DFT results

WMoSTe3 (space group No. 156)
functional: rev-vdW-DF2
lattice parameter a: 3.441 Å
cell parameter along the c axis: 13.61 Å

Cr3TaCN3 (space group No. 156), B substituting for C, 1 out of 4
functional: PBEsol
lattice parameter a: 2.763 Å
cell parameter along the c axis: 10.62 Å
⟨dNN⟩ (dopant site, 6-fold coordination): 2.172 Å
change in average atomic volume: 0.572 %

magnesium zinc oxide MgZnO2 (space group No. 12)
functional: PBEsol
lattice parameter a: 9.957 Å
lattice constant b: 3.003 Å
cell parameter along the c axis: 5.186 Å

yttrium boride YB4 (space group No. 127)
functional: r2SCAN
lattice parameter a: 7.103 Å
cell parameter along the c axis: 4.019 Å
experiment: a = 7.086, c = 4.012 Å (tetragonal)

Cd2I3Cl (space group No. 166)
functional: r²SCAN+D3(BJ)
lattice parameter a: 8.301 Å
cell parameter along the c axis: 20.52 Å

dwornikite (H2NiSO5)
functional: PBE
lattice parameter a: 6.760 Å
lattice constant b: 7.814 Å
cell parameter along the c axis: 7.493 Å
crystallographic density Dx: 3.236 g cm⁻³
average nearest-neighbor distance ⟨dNN⟩: 1.391 Å
∠(a, c) of the conventional cell: 116.4 deg
experiment: a = 6.829, b = 7.605, c = 7.463 Å (monoclinic kieserite type (alpha), single crystal, 293 K, C2/c setting, single-crystal XRD, on the paper's own axes), density 3.357 g/cm³ (monoclinic, 293 K, X-ray density, powder X-ray diffraction)

ruthenium nickel germanide RuNiGe2 (space group No. 4)
functional: PBEsol
lattice parameter a: 4.700 Å
lattice constant b: 4.760 Å
cell parameter along the c axis: 4.740 Å
crystallographic density Dx: 9.553 g cm⁻³
average nearest-neighbor distance ⟨dNN⟩: 2.424 Å
∠(a, c) of the conventional cell: 90.09 deg

chalcopyrite BeSnAs2 (space group No. 122)
functional: r2SCAN
lattice parameter a: 5.612 Å
cell parameter along the c axis: 11.29 Å
crystallographic density Dx: 5.182 g cm⁻³
average nearest-neighbor distance ⟨dNN⟩: 2.363 Å
smallest interatomic separation: 2.278 Å